Calculated properties

CHGNet 0.3.0 (machine-learned potential) run on BaSrCa2Ti4O12 (space group I4/mmm) finished: volume = 12.2 Å³ per atom
DFT (PBEsol) run on silicon diphosphate (space group P6_3/m), initialized in the P63 phase finished: volume = 11.7 Å³ per atom; vs observed: SiP2O7 (P21/c): volume 10.88 Å³/atom (diffraction)
PET-OMAD-S (machine-learned potential) run on AuAg (space group R-3m) finished: volume = 16.7 Å³ per atom
DFT (PBE) run on A15 Nb3Ga (space group Pm-3n) finished: volume = 17.4 Å³ per atom; vs observed: volume 17.21 Å³/atom (diffraction)
DFT (PBE) run on Al3As2Sb (space group P3m1), -1.5% biaxial strain in the (11-20) plane finished: volume = 25.2 Å³ per atom
AM05 run on TaSbO5 (space group P2/m), +1.6% (001) biaxial strain finished: volume = 14.3 Å³ per atom
Stillinger-Weber (force field) run on zincblende zinc monosulfide finished: volume = 19.7 Å³ per atom; vs observed: volume 19.78 Å³/atom (diffraction)
DFT (PBEsol) run on ordered In0.75Ga0.25P (space group Amm2), +1.5% (001) biaxial strain finished: volume = 24.3 Å³ per atom
r2SCAN+rVV10 run on ScPbPBr2 (space group P-6m2), under 4.5 GPa pressure finished: volume = 30.7 Å³ per atom
MACE-MPA-0 (machine-learned potential) run on PtAg2NiSi4 (space group Pm) finished: volume = 17.1 Å³ per atom
DFT-LDA run on WSi2 (space group P6/mmm) finished: volume = 13.5 Å³ per atom; vs observed: WSi2 (I4/mmm): volume 13.48 Å³/atom (diffraction)
DFT (PBEsol) run on MgMnSeTe (space group Pm), uniaxial strain ∥ [001]: -1% finished: volume = 21.8 Å³ per atom
Tersoff (force field) run on ordered Ge0.1Si0.9 (space group R3m), uniaxial strain ∥ [1-100]: -1% finished: volume = 20.2 Å³ per atom
r2SCAN meta-GGA run on RuIrGeSi (space group P2_1) finished: volume = 14.3 Å³ per atom
MACE-MPA-0 (machine-learned potential) run on LaAsAl2O6 (space group R32) finished: volume = 10.7 Å³ per atom
GFN1-xTB (tight binding) run on Chevrel-phase NaMo6Se8, +3% (10-10) biaxial strain finished: volume = 20.9 Å³ per atom; vs observed: unstrained NaMo6Se8 (R-3): volume 20.66 Å³/atom (300 K, diffraction)